First-principles data

r2SCAN gives the (101) As2CsRh2 surface (I4/mmm, No. 139) (film 7.7 angstroms in thickness) an avg. NN distance r_NN of 2.646 angstrom, an extent of the slab's atomic coordinates along the surface normal of 6.666 angstrom and a minimum nearest-neighbour distance of 2.331 angstrom.
r2SCAN predicts that iridium-site palladium in AlIrNiY2 (Imm2, No. 44) (x_Pd = 16.7%) has a lattice parameter a of 4.148 angstrom, a b lattice parameter of 8.498 angstrom, a unit-cell parameter c of 5.538 angstrom, an avg. dopant–NN distance (10 neighbors) of 2.871 angstrom and a relative change in volume per atom of 0.378 %.
LDA gives Nb substituting for Zn in LiNbO3-type ZnSnO3 (R3c) (1 in 8) (remark: doubtful: it includes the strain energy of another functional's geometry) an energy of substitution of 0.61 eV.
HSEsol predicts that the (0001) Ni3Ti-type Pt3Ti surface (film 4.5 angstroms in thickness) has a mean density of states in a window of roughly ±0.2 eV centred on E_F of 0.773 states/eV per atom.
r2SCAN gives a neutral missing nitrogen atom (next to 3 Al and 1 Ga) in AlGa2N2P (P3m1, No. 156) (24-atom host supercell, chemical potentials taken from the elemental phases) an E_f of 4.64 eV.
HSE06 predicts that the (10-10) AlMg2Pd4Y surface (R-3m, No. 166) (film 6.5 angstroms in thickness) has a workfunction of 3.52 eV.
LDA gives the (110) In2SeSn surface (I-42d, No. 122) (film 6.7 angstroms in thickness) a conduction band minimum below the vacuum level of 4.50 eV.
LDA predicts that the (100) Ni4Sn6Y surface (I-42m, No. 121) (film 10.1 angstroms in thickness) has a workfunction of 4.52 eV.
PBEsol predicts that CuHfPt2 (I4/mmm, No. 139) has a lowest ω_opt(Γ) (< 0 if imaginary) of 116.4 cm^-1.
r2SCAN gives La4Fe2AlGaC2 (I4/mmm) a volume of 22.0 Å3/atom.
DD-r2SCANH gives Ta substituting for Lu in Lu2Si2O7 (C2/m) (25% Ta) a calculated max. energy gap near E_F of 4.427 eV, a calculated occupied-unoccupied gap of 3.362 eV, a total spin magnetic moment of the cell of 2 Bohr magnetons and a max. atomic spin moment m_s of 1.091 Bohr magnetons. When undoped Lu2Si2O7 (C2/m) is measured, the optical gap is 7.15 eV (10 K, exciton peak in synchrotron VUV luminescence excitation).
PBEsol gives H2Li2OS (Pmn21, No. 31) an electron effective mass of 0.63 m₀.
r2SCAN predicts that the (10-10) GaMg2 surface (P-62m, No. 189) (film 9.4 angstroms in thickness) has a surface formation energy of 0.66 J/m2.
r2SCAN+D3(BJ) predicts that a 2D form of copper sulfate (CuSO4) (P21/m, No. 11) (2 layers thick) (remark: not the ground state) has a magnetic moment of 0.17 μ_B/atom.
HSE06 gives a neutral Te vacancy (site 3 of 3) in Mo2Re2S5Te3 (Pm) (48-atom cell, from the pure elements) (remark: doubtful: it includes the strain energy of another functional's geometry) an E_f of 0.27 eV.
r2SCAN+D3(BJ)+SOC gives sulfur-site selenium in silver copper sulfide (AgCuS) (Cmcm, No. 63) (1 out of 8) (remark: doubtful: it includes the strain energy of another functional's geometry) an energy of substitution of 0.37 eV.
r2SCAN+D3(BJ) predicts that Hf2Se8TiZr (C2/m, No. 12) has a lattice parameter a of 12.31 angstrom, a b lattice parameter of 7.432 angstrom and a unit-cell parameter c of 8.888 angstrom.
r2SCAN+rVV10 predicts that sulfur-site antimony (site 2 of 3) in Ge8S3Se5 (Pm, No. 6) (1 out of 6) has a calculated occupied-unoccupied gap of 0.000 eV.
HSE12s gives the (010) AgInMgSe3 surface (Cm, No. 8) (film 4.2 angstroms in thickness) a VBM depth below vacuum of 6.39 eV.
HSE06 gives the (100) As4Cd2GeSn surface (I-42m, No. 121) (film 5.9 angstroms in thickness) (remark: doubtful: it includes the strain energy of another functional's geometry) a surface formation energy of 0.55 J/m2.
r2SCAN predicts that P substituting for N in Hf3ZrN (Pm-3m) (1 in 8) has a lattice parameter a of 4.556 angstrom, an avg. dopant–NN distance (6 neighbors) of 2.463 angstrom and a relative change in volume per atom of 3.145 %.
r2SCAN+SOC gives neutral interstitial hydrogen in Cd7HgSe7Te (P3m1, No. 156) (48-atom host supercell, chemical potentials taken from the elemental phases) (remark: doubtful: it includes the strain energy of another functional's geometry) an E_f of 1.87 eV.
r2SCAN gives Pt3ZnSb2 (Cmcm) a formation energy of -0.47 eV/atom.
HSE06 predicts that the (110) Cs3FH2 surface (I4/mmm, No. 139) (film 6.1 angstroms in thickness) has a calculated band gap of 3.12 eV.
r2SCAN gives the (100) surface of LaPt2ZnSi (P4/nmm) (4.2 Å film) a mean density of states in a window of roughly ±0.2 eV centred on E_F of 0.528 states/eV per atom.
PBEsol predicts that GdInPd6Y (P3m1, No. 156) has a ρ of 10.01 g cm⁻³, an avg. NN distance r_NN of 2.667 angstrom, a lattice parameter a of 5.659 angstrom, a unit-cell parameter c of 5.977 angstrom, a mean separation ⟨d⟩ between gadolinium and its 15 closest neighbors of 3.215 angstrom and a mean separation ⟨d⟩ between yttrium and its 15 closest neighbors of 3.214 angstrom.
r2SCAN gives a neutral N interstitial in Sc3Zr (C2/m) (32-atom cell) a maximum host-atom displacement Δr_max of 0.134 angstrom.
LDA predicts that the (100) FeIr2Rh surface (I4/mmm, No. 139) (film 7.6 angstroms in thickness) has a magnetic moment of 0.78 μ_B/atom.
PBEsol gives InRh8 (I4/mmm, No. 139) (remark: without LO-TO splitting) an ω_max(Γ) of 226 cm^-1.
r2SCAN+rVV10 gives a neutral missing germanium atom (site 3 of 4) in Ge4Sn (C2/m, No. 12) (30-site supercell, μ_Sn at the Sn-rich limit) an E_f of 2.32 eV.
PET-OMAD-S (machine-learned potential) predicts that C7Nb2Ta3V2 (R3m, No. 160) has a bulk modulus B_0 of 292 GPa.
r2SCAN predicts that bismuth-site tellurium in wurtzite indium bismuthide (1 out of 18) has a calculated occupied-unoccupied gap of 0.000 eV.